Simulation summary

[r²SCAN+D3(BJ)-ATM] Cs2HfF4Cl2 in #12, V_Cl^0, 36-atom cell, from the pure elements: E_f = 4.7 eV
[r2SCAN meta-GGA] MgZn5SSe5 in #6: volume = 23 Å³/atom
[HSEsol] alpha-NiMoO4, W_Mo (site 1 of 2), 1 in 4: computed width of the largest electronic gap close to E_F = 4.158 eV, computed highest occupied to lowest unoccupied eigenvalue gap = 4.158 eV, total spin magnetic moment of the cell = 8 Bohr magnetons, largest single-site spin moment (m_max) = 1.739 Bohr magnetons [expt.: undoped NiMoO4 (C2/m): band gap = 2.0 eV]
[DFT (PBEsol)] Hf2Au2In in #136, Sn_In, 1 in 8: near-Fermi-level density of states (DOS, window half-width ≈ 0.4 eV) = 0.565 states/eV per atom
[BEEF-vdW] K2P3 in #70, K_i^0, 40-atom cell, P-rich (remark: doubtful: it includes the strain energy of another functional's geometry): E_f = 2.6 eV
[DFT-LDA] V6Mo in #12, (100) slab, 17.8 Å film: work function φ = 4.3 eV
[HSE06 hybrid DFT] YNi4GaAl2 in #166, (11-20) slab, 6.0 Å film: work function φ = 4.4 eV
[HSE06 hybrid DFT] MgBiS2Br, thin (100)-oriented layer, about 13 Å thick (on the ordered crystal's own axes), with La for the outermost Bi: valence band maximum below the vacuum level = 4.1 eV
[r²SCAN+rVV10] TiRh2Al in #139: formation energy per atom = -1.1 eV/atom
[r2SCAN meta-GGA] Al2VO5 in #63, (001) slab, 14.3 Å film: work function φ = 5.7 eV
[optPBE-vdW] ZnO2 in #205, Mg_Zn, 1 in 16: computed width of the largest electronic gap close to E_F = 2.234 eV, computed highest occupied to lowest unoccupied eigenvalue gap = 2.234 eV [expt.: ZnO2 (Pa-3): band gap = 4.6 eV (nanostructure, optical absorption)]
[WC] Mg2ZnO3 in #65, Au_Mg (site 1 of 3), 1 in 16: total spin magnetic moment of the cell = 1 Bohr magnetons, largest single-site spin moment (m_max) = 0.477 Bohr magnetons
[r²SCAN+D3(BJ)] In6GaPAs6 in #8: computed highest occupied to lowest unoccupied eigenvalue gap = 0.029 eV
[HSE06 hybrid DFT] YbHg in #221, (110) slab, 15.6 Å film (remark: doubtful: it includes the strain energy of another functional's geometry): surface energy per unit area = 0.7 J m-2
[DFT-LDA] V7Sn in #139, (100) slab, 8.5 Å film: near-Fermi-level density of states (DOS, window half-width ≈ 0.2 eV) = 1.421 states/eV per atom
[DFT (PBEsol)] L12 ZnPt3 in #221: isotropic Poisson ratio (VRH) = 0.345, polycrystalline longitudinal sound velocity = 4.403 km s⁻¹, transverse wave speed c_T in a polycrystalline solid = 2.139 km s⁻¹, elastic-constant Debye temperature T_D = 293.1 K